1. Cu2 Ni1 Zn1 [P4/mmm], at 3 GPa: GGA-PBEsol lattice constant a 3.522 Å, lattice constant c 3.625 Å, density 9.274 g/cm³, mean distance to the nearest neighbour 2.491 Å, shortest distance from Zn to its first shell of neighbours 2.491 Å, longest distance from Zn to its first shell of neighbours 2.527 Å; vs observed: Cu2 Ni1 Zn1 (P4/mmm) at ambient pressure: a = 3.635, c = 3.635 Å
2. Fe8 Hf6 Mn8 Si7 [R3m]: GGA-PBE magnetic moment 0.32 μB per atom
3. Al2 Ba3 Hf3 N2 [P-4m2]: GGA-PBEsol density of states within about 0.2 eV of the Fermi level 0.672 states/eV per atom
4. W7Cr [C2/m]: PET-OMat-S (machine-learned potential) volume 15.7 Å³ per atom
5. wurtzite InAs [P6$_3$mc]: GGA-PBE (remark: without LO-TO splitting) highest zone-center phonon 203 cm⁻¹; vs observed: InAs (P63mc): highest zone-centre phonon 217.2 cm⁻¹ (nanostructure, 78 K, Raman scattering)
6. Nb1 Re1 S4, sheet: GGA-PBE theoretical band gap 1.22 eV
7. Hf2S2SeTe [Cm], +2.25% shear strain between [010] and [100]: r2SCAN+D3(BJ) (remark: doubtful: the cells may differ in a second way, such as a distortion that only some of them made, so their differences needn't come from the stated change) mean distance to the nearest neighbour 2.603 Å, shortest distance from Te to its first shell of neighbours 2.809 Å, longest distance from Te to its first shell of neighbours 2.898 Å
8. Co2NiSi6 [I4/mmm], +2% biaxial strain in the (001) plane, other dimensions held: PET-OMat-S (machine-learned potential) energy relative to the unstrained cell 9.126 meV/atom, mean in-plane stress, positive in tension 5.427 GPa